## MgCdHg2Se4 in I-42m, +1.6% uniaxial strain along [100], other dimensions held
hybrid DFT (HSE06) results
calculated band gap: 1.0 eV

## 4H-SnS2 in P63mc, +3% biaxial strain in the (0001) plane
DFT (LDA) results
calculated band gap: 0.3 eV
experimental value: unstrained SnS2 (4-layer polytype, P63mc): band gap = 2.22 eV (optical absorption)

## Pd2VTa in #99
hybrid DFT (HSE06) results
calculated band gap: 0.0 eV

## ZnLiN in #216
HSE06@PBE results
calculated band gap: 1.9 eV
experimental value: band gap = 1.91 eV (at an unstated temperature)

## AgZnZr in #129
hybrid DFT (HSE06) results
calculated band gap: 0.0 eV

## ordered Mg0.4Cd0.6S0.6Te0.4 in #160, uniaxially strained by +1.6% along [11-20], zero transverse strain
hybrid DFT (HSE06) results
calculated band gap: 1.0 eV

## Mg3BN3 in P63/mmc, +1% biaxial strain in the (11-20) plane, other dimensions held
DFT (r2SCAN) results
calculated band gap: 1.8 eV

## Al4ScSb3P2 in #1
HISS results
calculated band gap: 1.9 eV

## AuPt in #129, periodic 2/2 multilayer
hybrid DFT (HSE06) results
calculated band gap: 0.0 eV
experimental value: Au0.5Pt0.5 (alloy): band gap = 0 eV (metallic, no gap)

## RuB in P-6m2
revTPSS results
calculated band gap: 0.0 eV

## InNa3I2Cl4 in #2, +3% (001) biaxial strain, out-of-plane dimension fixed
hybrid DFT (HSE06) results
calculated band gap: 3.0 eV

## TiYO in #129, in the unit cell of ScTiO
OFR2 results
calculated band gap: 0.0 eV

## α-Bi, ε_[1-100] = +3%, uniaxial
hybrid DFT (HSE06) results
calculated band gap: 0.0 eV
experimental value: unstrained Bi (R-3m): smallest direct gap = 0.01 eV (semimetal, gap at L point, approximate)

## YLaCN2O2 in #156, at a pressure of 10 GPa
TASK results
calculated band gap: 5.6 eV

## Hf2La2O7 in #12
OFR2 results
calculated band gap: 4.1 eV
experimental value: Hf2La2O7 (pyrochlore, Fd-3m): optical gap = 5.55 eV (film, indirect, annealed at 950 C, transmittance Tauc plot)

## ordered Ga0.5Al0.5Te0.125Se0.875 in #156, ε_[11-20] = +1%, uniaxial
vdW-DF results
calculated band gap: 0.9 eV

## SrGe2Br5Cl in Cm
DD-r²SCANH results
calculated band gap: 4.1 eV

## ordered PbSe0.5Te0.5 in #166
hybrid DFT (HSE06) results
calculated band gap: 0.9 eV
experimental value: PbSe0.5Te0.5 (alloy, Fm-3m): band gap = 0.3 eV (300 K, optical gap)

## ordered Ge0.375Si0.625C in #156
HISS results
calculated band gap: 2.8 eV

## ScAl4As5 in I-4, on the lattice of GaAl4As5
DFT (r2SCAN) results
calculated band gap: 1.9 eV

## WH in P63/mmc, -3% biaxial strain in the (0001) plane
HISS+SOC results
calculated band gap: 0.0 eV

## Ga2InP2As in #119, at a pressure of 0.5 GPa
DFT-PBEsol results
calculated band gap: 0.7 eV

## Al4CO4 in #82
DFT (LDA) results
calculated band gap: 3.2 eV

## Cd2Cs2SPo2 in #12, ε_[001] = +3%, uniaxial
hybrid DFT (HSE06) results
calculated band gap: 1.7 eV

## ordered Cd0.5Zn0.5S0.5Se0.5 in #160, ε_[0001] = -4.5%, uniaxial
DFT-PBEsol results
calculated band gap: 0.7 eV
experimental value: Cd0.5Zn0.5S0.5Se0.5 (wurtzite, P63mc): band gap = 2.45 eV (film, 300 K, optical transmission)

## Zr2N in #136
HSE12s+SOC results
calculated band gap: 0.0 eV

## InSc2Y2N5 in #71
hybrid DFT (HSE06) results
calculated band gap: 1.6 eV

## In3P2Sb in #156
mTASK results
calculated band gap: 0.1 eV

## Fe3MoSi2 in #123, ε_[001] = +0.8%, uniaxial
SCAN results
calculated band gap: 0.0 eV

## NbTiSe4 in #10, under biaxial strain of -1% in the (001) plane
HSE06+D3(BJ) results
calculated band gap: 0.0 eV

## FeLiF6 in #148
AK13 results
calculated band gap: 2.1 eV

## ZnSr2O2Br2 in #12, in the unit cell of Sr2ZnO2I2
DFT (LDA) results
calculated band gap: 3.1 eV